| Formula | Space group | Case | Theory | Cell volume per atom [A^3/atom] | experiment |
|---|---|---|---|---|---|
| AlPO4 | P63mc | +2.4% biaxial strain in the (0001) plane | DFT-PBE | 18.4 | unstrained AlPO4 (P3121): volume = 12.89 Å³/atom (diffraction) |
| In5P3As2 | Cm, No. 8 | -1.5% uniaxial strain parallel to [001] | PET-OMAD-S (machine-learned potential) | 26.3 | - |
| alpha-quartz SiO2 | - | under 8 GPa | Vashishta (force field) | 10.7 | SiO2 (P3221) at ambient pressure: volume = 12.55 Å³/atom (diffraction) |
| Al2Co6Fe9Sm2 | R-3m, No. 166 | - | DFT-PBE | 13.5 | - |